With r2SCAN+rVV10, we obtain for Hg8Cd7CrTe8S8 (P1) (remark: the magnetic order is undecided) a maximum on-site magnetic moment of 3.44 Bohr magnetons, a μ0M of 0.05 T and an energy gain of the FM state over the most stable alternative spin configuration of 1 meV per magnetic atom.

Calculations on Sr7CdMn4Sb4O24 (P1) with HSE (remark: the magnetic order is undecided) yield a maximum on-site magnetic moment of 3.29 Bohr magnetons, a μ0M of 0.38 T and an energy gain of the FM state over the most stable alternative spin configuration of 1 meV per magnetic atom.

Calculations on Er5In2Sb2 (Cmce) with r2SCAN+rVV10 (remark: 4f moments left out; the magnetic order is undecided) yield a maximum on-site magnetic moment of 0.08 Bohr magnetons, a μ0M of 0.04 T, an absolute value of the spin polarization at EF of 46 % and an energy gain of the FM state over the most stable alternative spin configuration of 2 meV per magnetic atom.

Calculations on DyFe6Ge6 (Cmcm) with r²SCAN (remark: 4f moments left out) yield a maximum on-site magnetic moment of 2.55 Bohr magnetons, a μ0M of 0.00 T, an absolute value of the spin polarization at EF of 0.00 % and an energy gain of the FM state over the most stable alternative spin configuration of -14 meV per magnetic atom.

Calculations on MnBe3 (P4/mmm) with r²SCAN yield a maximum on-site magnetic moment of 1.70 Bohr magnetons, a μ0M of 0.00 T, an absolute value of the spin polarization at EF of 0.00 % and an energy gain of the FM state over the most stable alternative spin configuration of -15 meV per magnetic atom.

With r2SCAN+rVV10, we obtain for Th3RuTe2 (P4/mmm) (remark: the magnetic order is undecided) a maximum on-site magnetic moment of 0.54 Bohr magnetons, a μ0M of 0.09 T, an absolute value of the spin polarization at EF of 35 % and an energy gain of the FM state over the most stable alternative spin configuration of 3 meV per magnetic atom.

With r²SCAN, we obtain for Fe2Co3Ga (P-3m1) a maximum on-site magnetic moment of 3.00 Bohr magnetons, a μ0M of 1.71 T, an absolute value of the spin polarization at EF of 65 % and an energy gain of the FM state over the most stable alternative spin configuration of 115 meV per magnetic atom.

With r2SCAN+rVV10, we obtain for Hg4MnTe4S (I-4) a maximum on-site magnetic moment of 4.31 Bohr magnetons, a μ0M of 0.00 T and an energy gain of the FM state over the most stable alternative spin configuration of -15 meV per magnetic atom.

Calculations on NiAsSe3 (C2/m) with r2SCAN+rVV10 yield a maximum on-site magnetic moment of 1.29 Bohr magnetons, a μ0M of 0.00 T and an energy gain of the FM state over the most stable alternative spin configuration of -50 meV per magnetic atom.

Calculations on Ba2C (C2/m) with r²SCAN yield a maximum on-site magnetic moment of 0.46 Bohr magnetons, a μ0M of 0.00 T, an absolute value of the spin polarization at EF of 0.00 % and an energy gain of the FM state over the most stable alternative spin configuration of -12.1 meV per magnetic atom.

With r2SCAN+rVV10, we obtain for In7IrAs8S32 (I-4) (remark: the magnetic order is undecided) a maximum on-site magnetic moment of 0.73 Bohr magnetons, a μ0M of 0.02 T and an energy gain of the FM state over the most stable alternative spin configuration of 0.0 meV per magnetic atom.

With r²SCAN, we obtain for MnSi15N32 (R-3) (remark: the magnetic order is undecided) a maximum on-site magnetic moment of 2.59 Bohr magnetons, a μ0M of 0.10 T and an energy gain of the FM state over the most stable alternative spin configuration of 0.0 meV per magnetic atom.

With r²SCAN, we obtain for TiNi6Zn (Cmmm) a maximum on-site magnetic moment of 0.50 Bohr magnetons, a μ0M of 0.21 T, an absolute value of the spin polarization at EF of 61 % and an energy gain of the FM state over the most stable alternative spin configuration of 5 meV per magnetic atom.

With r2SCAN+rVV10, we obtain for BiCrO3 (C2/c) a maximum on-site magnetic moment of 2.37 Bohr magnetons, a μ0M of 0.00 T and an energy gain of the FM state over the most stable alternative spin configuration of -34 meV per magnetic atom. In experiments on it, the ordered moment is 2.55 μB (for Cr, by neutron diffraction) and the saturation moment per atom is 0.01 μB (in a saturating field, approximate weak net moment of antiferromagnet, below 120 K).

With HSE, we obtain for TiVO4 (C222_1) a maximum on-site magnetic moment of 0.76 Bohr magnetons, a μ0M of 0.17 T and an energy gain of the FM state over the most stable alternative spin configuration of 7 meV per magnetic atom.

Calculations on Ni5O4(AsO4)2 (C2/m) with r²SCAN yield a maximum on-site magnetic moment of 1.37 Bohr magnetons, a μ0M of 0.00 T, an absolute value of the spin polarization at EF of 95 % and an energy gain of the FM state over the most stable alternative spin configuration of -17 meV per magnetic atom.